First-principles data

β-GaN | LDA | calculated widest gap near the Fermi level: 1.927 eV | calculated gap between filled and empty levels: 1.927 eV [observed: band gap 3.24 eV (zincblende, 300 K, direct)]
Li₄NI (space group R3̄m), neutral Li-site vacancy (6-fold site), 24-atom supercell | HSE03 (remark: doubtful) | calculated widest gap near the Fermi level: 2.067 eV | net spin moment of the cell: 1 μB
In₂SeS (space group R3m) | PBE0@PBE | calculated widest gap near the Fermi level: 1.780 eV | calculated gap between filled and empty levels: 1.780 eV
Hf₅S₈Se₂ (space group P3̄m1), Se-site I, sublattice concentration 1/6 | PBE | calculated widest gap near the Fermi level: 0.303 eV | calculated gap between filled and empty levels: 0.000 eV [observed: undoped HfS1.6Se0.4 (alloy, P-3m1): band gap 1.73 eV (300 K, optical absorption edge)]
ScAlO₃ (space group R3c), Al-site Zr, doped with 25% zirconium | mBJ | calculated widest gap near the Fermi level: 5.288 eV | calculated gap between filled and empty levels: 0.000 eV
W₃MoSe₈ (space group P6̄m2) | PBE+D3(BJ) | calculated widest gap near the Fermi level: 0.813 eV | calculated gap between filled and empty levels: 0.813 eV
GeSi₃O₈ (space group Cmmm), neutral antisite Ge on the Si sublattice (site 2 of 2), 24-atom supercell | mBJ | calculated widest gap near the Fermi level: 5.622 eV | calculated gap between filled and empty levels: 5.622 eV
SnSi₄C₅ (space group P3m1) | HSE06@PBE | calculated widest gap near the Fermi level: 1.825 eV | calculated gap between filled and empty levels: 1.825 eV
HfSiC₂ (space group P3m1) | HSE06@PBE | calculated widest gap near the Fermi level: 1.377 eV | calculated gap between filled and empty levels: 1.377 eV
Al₂S₃ (space group R3̄c) | HSEsol | calculated widest gap near the Fermi level: 3.385 eV | calculated gap between filled and empty levels: 3.385 eV [observed: Al2S3 (P61): band gap 4.1 eV]
KMgAs (space group Pmmn), -3% biaxial strain in the (100) plane, indexed on the ordered cell | PBEsol0 | calculated widest gap near the Fermi level: 2.529 eV | calculated gap between filled and empty levels: 2.529 eV
RbSn₂AsBr₂ (space group P6̄m2), Br-site Se, sublattice concentration 1/8 | HSE06 (remark: doubtful) | calculated widest gap near the Fermi level: 0.309 eV | net spin moment of the cell: 0.500 μB | largest spin moment on one atom: 0.050 μB
CaPbF₄ (space group P2₁/m) | PBEsol+D3 | calculated widest gap near the Fermi level: 4.687 eV | calculated gap between filled and empty levels: 4.687 eV
LaYAuCuO4 (space group P-6m2) | HSE03 | calculated widest gap near the Fermi level: 3.313 eV | calculated gap between filled and empty levels: 3.313 eV
Hf₂S₃Se (space group P3m1), S-site Cl (site 3 of 3), sublattice concentration 1/12 | vdW-DF-cx | calculated widest gap near the Fermi level: 0.659 eV | calculated gap between filled and empty levels: 0.000 eV
InGa₃SeS₃ (space group P3m1) | HSE06@PBE | calculated widest gap near the Fermi level: 1.868 eV | calculated gap between filled and empty levels: 1.868 eV
MgCdZn₂O₄ (space group Pm), O-site N (next to 1 Cd, 2 Mg and 1 Zn), sublattice concentration 1/16 | HSE06@PBE (remark: doubtful) | calculated widest gap near the Fermi level: 1.574 eV
K2PtF6 (space group P-3), neutral H interstitial, 27-atom cell | PBEsol | calculated widest gap near the Fermi level: 0.938 eV | calculated gap between filled and empty levels: 0.938 eV
In₂Ga₂AlP₅ (space group Cm), P-site As (next to 1 Al and 3 Ga), sublattice concentration 1/15 | HSE06@PBE | calculated widest gap near the Fermi level: 2.041 eV | calculated gap between filled and empty levels: 2.041 eV
Ga₂Al₂GeO₈ (space group Cm), neutral O-site vacancy (site 4 of 8), 26-atom supercell | HSE06@PBE | calculated widest gap near the Fermi level: 4.012 eV | calculated gap between filled and empty levels: 4.012 eV
WMoSe₃Te (space group P3m1), Mo-site vanadium, sublattice concentration 1/4 | PBE+D3(BJ) | calculated widest gap near the Fermi level: 0.535 eV | calculated gap between filled and empty levels: 0.000 eV
Ge₃Si₄ (space group Cm), Si-site P (site 3 of 8), doped with 12.5% phosphorus | PBEsol | calculated widest gap near the Fermi level: 0.286 eV | calculated gap between filled and empty levels: 0.000 eV
InGa₆AlN₈ (space group Cm), neutral antisite Al on the Ga sublattice (site 6 of 6), 32-atom supercell | PBE0@PBE | calculated widest gap near the Fermi level: 3.247 eV | calculated gap between filled and empty levels: 3.247 eV
AlBAs₂ (space group I2₁2₁2₁), As-site P (site 1 of 3), sublattice concentration 1/16 | HSE06@PBE | calculated widest gap near the Fermi level: 1.480 eV | calculated gap between filled and empty levels: 1.480 eV